DFT results

Formula & Space group & Case & Theory & Remark & Result & measured \\
\hline
PtAu$_{5}$ & No. 189 & -2% uniaxial strain along [1-100] & DFT (r2SCAN) & doubtful & E$_{strain}$ 3.612 meV per atom & - \\
InMnGe & No. 129 & - & PET-OMat-S (machine-learned potential) & - & atomic volume 18 Å3/atom & - \\
Li$_{2}$NbVSe$_{4}$ & No. 187 & - & r²SCAN0 & - & calculated E$_{gap}$ 1.3 eV & - \\
CuNi$_{7}$Sn$_{8}$ & No. 164 & - & DFT (r2SCAN) & - & bulk elastic modulus 121 GPa & - \\
FeSi$_{5}$ & No. 140 & - & DFT (PBEsol) & - & atomic volume 13 Å3/atom & - \\
B3 beryllium sulfide & - & -2% biaxial strain in the (001) plane & hybrid DFT (HSE06) & - & electron effective mass 0.35 m_e & - \\
Ba$_{2}$DyBiO$_{6}$ & No. 225 & at 6 GPa & DFT (PBEsol) & - & atomic volume 15 Å3/atom & Ba2DyBiO6 (Fm-3m) at ambient pressure: volume = 15.81 Å³/atom (diffraction) \\
Cd$_{2}$GeSe$_{4}$ & No. 42 & - & DFT (PBEsol) & doubtful: it relaxed to a cell whose proportions differ from the given one's by over 8% & atomic volume 28 Å3/atom & - \\
Sr$_{2}$NbN$_{3}$ & No. 15 & +1% biaxial strain in the (001) plane & DFT (r2SCAN) & - & atomic volume 18 Å3/atom & - \\
Ir$_{4}$Cu$_{3}$Al & No. 139 & - & PET-OMAD-S (machine-learned potential) & - & bulk elastic modulus 246 GPa & - \\
ZnIn$_{2}$SnP$_{4}$ & No. 42 & - & DFT (PBEsol) & - & calculated E$_{gap}$ 0.6 eV & - \\
zinc silicon phosphide (ZnSiP$_{2}$) & No. 33 & - & r²SCANh & - & calculated E$_{gap}$ 2.3 eV & ZnSiP2 (chalcopyrite, I-42d): band gap = 2.1 eV \\
Co$_{4}$Al$_{3}$Si & No. 146 & - & PET-OMat-S (machine-learned potential) & - & elastic constant C$_{44}$ 83.97 GPa; Poisson's ratio ν$_{H}$ in the Hill approximation 0.290; longitudinal wave velocity of the polycrystalline aggregate 6.822 km s⁻¹; v$_{t}$ (polycrystal) 3.710 km s⁻¹; θ$_{D}$^el 542.0 K & - \\
ordered AgIn$_{0.5}$Al$_{0.5}$STe$_{0.5}$Se$_{0.5}$ & No. 1 & - & hybrid DFT (HSE06) & - & calculated E$_{gap}$ 1.7 eV & - \\
Zr8Rh & I4/mmm & - & rVV10 & doubtful & DOS within ~0.2 eV of E$_{F}$ 1.482 states/eV per atom & - \\
krypton (Kr) & No. 166 & - & r²SCAN+D3(BJ)-ATM+SOC & - & structural energy difference ΔE relative to the hcp phase 0.00 meV per atom & - \\
Nb2RuAg3 & P63/mmc & - & PET-OMat-S (machine-learned potential) & - & atomic volume 17 Å3/atom & - \\
Ba$_{2}$HfOS$_{3}$ & No. 71 & - & DFT (r2SCAN) & - & calculated minimum vertical band gap 2.033 eV & - \\
cobalt phosphoselenide (CoPSe) & No. 14 & - & hybrid DFT (HSE06) & - & shortest bond length from Co to its first coordination sphere 2.213 angstrom; maximum first-shell Co–neighbour separation r$_{max}$ 2.411 angstrom & - \\
RuFeP4 & P2/m & +2% biaxial strain in the (001) plane, other dimensions held & DFT (PBEsol) & - & E$_{strain}$ 15.93 meV per atom; ⟨σ$_{∥}$⟩ (tension positive) 9.213 GPa & - \\
Hf$_{2}$ZrNbS$_{8}$ & No. 156 & at 8 GPa & r²SCAN+D3(BJ) & - & length of lattice vector a 3.473 angstrom; c lattice constant 21.64 angstrom; theoretical density 5.861 g/cm³; mean distance to the closest neighbouring atom 2.488 angstrom & - \\
ZrPd$_{5}$Ga & No. 123 & - & DFT (PBEsol) & - & elastic constant C$_{33}$ 246.8 GPa; elastic constant C$_{44}$ 84.74 GPa; Poisson's ratio ν$_{H}$ in the Hill approximation 0.316; longitudinal wave velocity of the polycrystalline aggregate 5.124 km s⁻¹; v$_{t}$ (polycrystal) 2.659 km s⁻¹; θ$_{D}$^el 353.3 K & - \\
CoPd5 & R32 & -1% biaxial strain in the (0001) plane & DFT (r2SCAN) & - & total magnetic moment per atom 0.6 μ_B/atom & - \\
Co$_{2}$Cu$_{3}$Ni$_{3}$ & No. 6 & - & hybrid DFT (HSE06) & doubtful: the cell isn't fully relaxed & total magnetic moment per atom 0.9 μ_B/atom & - \\